First-principles data

NaBiCd2F8 in I4/mmm by hybrid DFT (HSE06) → theoretical energy gap 5.6 eV
tetragonal double perovskite Sr2ZnWO6 by hybrid DFT (HSE06) → theoretical energy gap 4.6 eV
monoclinic FeSc2CrN4 in C2 by a study of an altermagnet's splitting in HSE06 (with r2SCAN+rVV10's k-mesh correction) (remark: from a coarse k-mesh) → average altermagnetic splitting ⟨ΔE⟩ from HSE06 0.105 eV
cubic Cs2GeI6 in Fm-3m by hybrid DFT (HSE06) → atomic volume 45 Å^3/atom
Tl3GaF6 in C2/m by hybrid DFT (HSE06) → theoretical min. direct gap 4.94 eV
rhombohedral Zr2RuPtSb2 in R3m by DFT (r2SCAN) → atomic volume 21 Å^3/atom
monoclinic Na2CuAuBr6 in Cm by r2SCAN+rVV10 → atomic volume 29 Å^3/atom
FeOCl in P4/nmm by r2SCAN+U+rVV10 → total magnetic moment per atom 0.0 μB/atom
cubic SnBr2 in Fm-3m by hybrid DFT (HSE06) → theoretical min. direct gap 3.70 eV [measured: SnBr2 (Pnma): band gap 3.5 eV (single crystal, 300 K, optical absorption)]
L12 NbRu3 in Pm-3m by DFT-PBE → atomic volume 15 Å^3/atom
orthorhombic K3CoO2(O2) in Pmma by hybrid DFT (HSE06) → formation energy from the elements -1.1 eV atom⁻¹
cubic Li5Sn in F-43m by DFT (r2SCAN) → atomic volume 17 Å^3/atom
Zr3Rh3Sn2Si in P-62m by DFT-PBE → total magnetic moment per atom 0.0 μB/atom
monoclinic MgBe2(PO4)2 in C2 by hybrid DFT (HSE06) → theoretical energy gap 7.4 eV
rhombohedral K2Fe3F8 in R-3 by r2SCAN+U+rVV10 → ρ_calc 3.22 g/cm3, decomposition energy ΔE_d (compound minus competing phases) 69 meV per atom
Ta3RhC2 in P63/mmc by DFT (r2SCAN) → total magnetic moment per atom 0.0 μB/atom
rhombohedral Mn2Ni4GaGe in R-3m by DFT (r2SCAN) → ρ_calc 8.44 g/cm3, decomposition energy ΔE_d (compound minus competing phases) 12 meV per atom, cohesive energy E_c 4.31 eV atom⁻¹, Fermi-level density of states 0.57 per eV per atom
hexagonal BaCoN in P63/mmc by r2SCAN+rVV10 → incompressibility 62 GPa
hexagonal RbLaEuF6 in P-62c by DFT (r2SCAN) → ρ_calc 5.76 g/cm3, decomposition energy ΔE_d (compound minus competing phases) 35 meV per atom, cohesive energy E_c 5.35 eV atom⁻¹
tetragonal Fe2UO6 in P42/mnm by r2SCAN+U → maximum on-site magnetic moment 3.99 μ_B, magnetization 0.00 T, FM stabilisation energy against the most favourable competing order -116 meV per magnetic atom
half-Heusler LuNiBi in F-43m by DFT (r2SCAN) → bulk modulus (K) 93 GPa, shear modulus of elasticity 59 GPa, Young's modulus 145 GPa
LiNiF4 in Cmm2 by r2SCAN+U → formation energy from the elements -2.3 eV atom⁻¹
tetragonal MnF4 in I41md by r2SCANh → theoretical energy gap 3.5 eV
trigonal AlSbO3 in P-31c by r2SCAN+rVV10 → atomic volume 14 Å^3/atom
tetragonal CaCrAs in P4/nmm by DFT (r2SCAN) → formation energy from the elements -0.8 eV atom⁻¹
Mg2PtH in I4/mcm by DFT-PBE → ρ_calc 6.98 g/cm3, decomposition energy ΔE_d (compound minus competing phases) 45 meV per atom, cohesive energy E_c 3.20 eV atom⁻¹, Fermi-level density of states 0.24 per eV per atom
monoclinic Ra2BiCoO6 in C2/m by r2SCAN+U → total magnetic moment per atom 0.0 μB/atom
rhombohedral NiVReO7 in R3 by r2SCAN+U → formation energy from the elements -1.8 eV atom⁻¹
monoclinic AgFe2F3 in C2 by r2SCAN+U → formation energy from the elements -1.4 eV atom⁻¹
orthorhombic MgSiTe3 in Pcca by r2SCAN+rVV10 → ρ_calc 4.25 g/cm3, decomposition energy ΔE_d (compound minus competing phases) 44 meV per atom, cohesive energy E_c 3.25 eV atom⁻¹
orthorhombic BiOF in Pbcm by DFT (r2SCAN) → total magnetic moment per atom 0.0 μB/atom
tetragonal Ba2BiH in P4/nmm by DFT (r2SCAN) → atomic volume 33 Å^3/atom